Calculated properties

| formula | space group | system | experimental value | functional | remark | result |
|---|---|---|---|---|---|---|
| zinc-blende InSb | F-43m | +3% biaxial strain in the (001) plane | unstrained InSb (F-43m): highest zone-centre phonon = 184.8 cm⁻¹ | GGA-PBE | doubtful: differences from other cells or methods may come from unequal k-meshes, smearings or other settings; without LO-TO splitting | highest phonon wavenumber at q = 0 (without LO–TO splitting) 160 cm^-1 |
| ordered MoSSe0.25Te0.75 | P3m1 | - | - | PBE0 | - | theoretical E_g (direct) 1.557 eV |